First-principles data

Task: estimate the r²SCAN result for Nb2CoCa3O9 (No. 164).
Answer: max. atomic spin moment m_s 2.682 Bohr magnetons

Task: estimate the HSE06 result for LaRu2FeO6 (R3) (+1.2% biaxial strain in the (0001) plane).
Answer: max. atomic spin moment m_s 4.092 Bohr magnetons

Task: estimate the PBEsol result for NpOSe (No. 129) (uniaxially strained by +1.6% along [100]).
Answer: max. atomic spin moment m_s 3.188 Bohr magnetons, E_strained − E_unstrained 1.922 meV atom⁻¹ and uniaxial stress σ (positive in tension) 2.494 GPa

Task: estimate the r²SCAN result for V2Cr2SrO8 (No. 1).
Answer: max. atomic spin moment m_s 3.010 Bohr magnetons

Task: estimate the PBEsol+SOC result for C4H12Cl2CoN20 (P4nc).
Answer: max. atomic spin moment m_s 0.879 Bohr magnetons and maximum absolute site-resolved orbital moment m_orb 0.004 Bohr magnetons

Task: estimate the PBEsol result for NiHfSr2O6 (No. 123) (biaxially strained by -1.5% in the (110) plane).
Answer: max. atomic spin moment m_s 0.032 Bohr magnetons, E_strained − E_unstrained 5.837 meV atom⁻¹ and average in-plane stress (tensile positive) -4.998 GPa

Task: estimate the HSE06 result for monoclinic double perovskite CrSr2SbO6 (No. 12) (parallel magnetic moments).
Answer: max. atomic spin moment m_s 2.820 Bohr magnetons
In the lab, CrSr2SbO6 (P-1) shows an ordered moment of 2.368 μB (for Cr, 2 K, neutron powder diffraction).

Task: estimate the PBEsol result for BiTl2FeO6 (P1) (spins 120° spiral).
Answer: max. atomic spin moment m_s 3.596 Bohr magnetons and ΔE vs. the FM-start solution -58.21 meV per Fe atom